1. brownmillerite Ba₂In₂O₅: HSE calculated smallest direct gap 2.29 eV, calculated SOC-corrected band gap 2.29 eV, mass density 6.36 g/cm^3, decomposition energy ΔE_d (compound minus competing phases) -6 meV atom⁻¹; vs lab value: optical gap 2.94 eV (at an unstated temperature, by diffuse reflectance spectroscopy, on a polycrystal)
2. HoAsO₄ (I4₁/amd, No. 141): HSE (remark: 4f levels left out) calculated smallest direct gap 6.07 eV
3. LuGaO₃ (P6₃cm, No. 185): HSE calculated smallest direct gap 4.65 eV
4. AgCuZnSnSe4 (I-4): HSE calculated smallest direct gap 0.79 eV, calculated SOC-corrected band gap 0.71 eV; vs lab value: AgCuZnSnSe4 (alloy, I-4): band gap 1.12 eV (film)
5. marcasite-type RuAs2 (Pnnm): HSE calculated smallest direct gap 1.55 eV, calculated SOC-corrected band gap 0.97 eV; vs lab value: band gap 0.69 eV (powder, temperature-dependent resistivity)
6. Rb₂HfSe₃ (Cmcm, No. 63): r2SCAN+rVV10 calculated smallest direct gap 1.81 eV
7. Gd₂SnI₂ (P3̄m1, No. 164): HSE calculated smallest direct gap 0.71 eV
8. anatase TiO₂ (I4₁/amd, No. 141): HSE calculated smallest direct gap 3.99 eV; vs lab value: smallest direct gap 3.5 eV (anatase)
9. Cu₂HgSnTe₃S (Cm, No. 8): HSE calculated smallest direct gap 0.43 eV, calculated SOC-corrected band gap 0.23 eV
10. NbSiO₄ (Amm2, No. 38): HSE calculated smallest direct gap 2.24 eV, calculated SOC-corrected band gap 1.64 eV
11. Cs₄(TeO₄)(SeO₄) (P3m1, No. 156), ISPIN = 1: HSE calculated smallest direct gap 4.99 eV, mass density 4.23 g/cm^3
12. HgMoO4 (I41/a): HSE calculated smallest direct gap 3.26 eV, calculated SOC-corrected band gap 3.10 eV, mass density 7.62 g/cm^3, decomposition energy ΔE_d (compound minus competing phases) 53 meV atom⁻¹
13. BiScSe₃ (P2₁/m, No. 11): HSE calculated smallest direct gap 1.90 eV
14. AgAlGeTe4 (I-4): HSE calculated smallest direct gap 1.73 eV, calculated SOC-corrected band gap 0.96 eV
15. Zn2FeV3O11 (P-1): HSE calculated smallest direct gap 3.66 eV, mass density 4.13 g/cm^3, decomposition energy ΔE_d (compound minus competing phases) 16 meV atom⁻¹
16. Hf₂ZrN₄ (Pnma, No. 62): HSE calculated smallest direct gap 0.58 eV, calculated SOC-corrected band gap 0.58 eV
17. CdGe₂O₅ (P1̄, No. 2): HSE calculated smallest direct gap 3.86 eV, calculated SOC-corrected band gap 3.69 eV
18. K₂C₂O₄ (Pbam, No. 55): HSE calculated smallest direct gap 4.43 eV
19. Mg₆ZrS₈ (Fm3̄m, No. 225): HSE calculated smallest direct gap 3.04 eV
20. ScSeS (P-1): r²SCAN calculated smallest direct gap 1.40 eV
21. AgInSnSe₄ (I4̄, No. 82): HSE06+D3 calculated smallest direct gap 1.58 eV, calculated SOC-corrected band gap 1.46 eV, mass density 5.84 g/cm^3, decomposition energy ΔE_d (compound minus competing phases) 8 meV atom⁻¹; vs lab value: AgInSnSe4 (tetragonal): band gap 0.94 eV
22. Cd₂Si₂AsP₃ (C2, No. 5): HSE calculated smallest direct gap 1.92 eV, calculated SOC-corrected band gap 1.91 eV, mass density 4.26 g/cm^3, decomposition energy ΔE_d (compound minus competing phases) 4 meV atom⁻¹
23. Zn₃TeS₂ (Cc, No. 9): HSE calculated smallest direct gap 2.64 eV
24. BiSbTe3 (R3m): HSE calculated smallest direct gap 0.48 eV, calculated SOC-corrected band gap 0.06 eV
25. Sr₅P₈ (C2/m, No. 12): HSE calculated smallest direct gap 1.93 eV, calculated SOC-corrected band gap 1.83 eV
26. Sn(CO₃)₂ (Pa3̄, No. 205): r2SCAN+rVV10 calculated smallest direct gap 4.82 eV
27. CuInGeSe₄ (I4̄, No. 82): HSE calculated smallest direct gap 1.58 eV, calculated SOC-corrected band gap 1.49 eV; vs lab value: CuInGeSe4 (tetragonal): band gap 1.3 eV
28. CuMg₂GaS₄ (I4̄2m, No. 121): HSE calculated smallest direct gap 2.98 eV, calculated SOC-corrected band gap 2.97 eV, mass density 3.09 g/cm^3, decomposition energy ΔE_d (compound minus competing phases) 25 meV atom⁻¹
29. La₂Zr₃O₉ (C2/m, No. 12): HSE calculated smallest direct gap 4.86 eV, calculated SOC-corrected band gap 4.86 eV
30. ordered Mg₀.₂Zn₀.₈Se (P3m1, No. 156): HSE calculated smallest direct gap 2.45 eV, calculated SOC-corrected band gap 2.31 eV, mass density 4.75 g/cm^3, decomposition energy ΔE_d (compound minus competing phases) 11 meV atom⁻¹
31. HgB₂C₈N₈ (P3̄m1, No. 164): HSE06+D3 calculated smallest direct gap 6.53 eV, calculated SOC-corrected band gap 6.39 eV, mass density 2.29 g/cm^3, decomposition energy ΔE_d (compound minus competing phases) 712 meV atom⁻¹
32. orthorhombic K₃SbS₄: HSE calculated smallest direct gap 3.39 eV, calculated SOC-corrected band gap 3.39 eV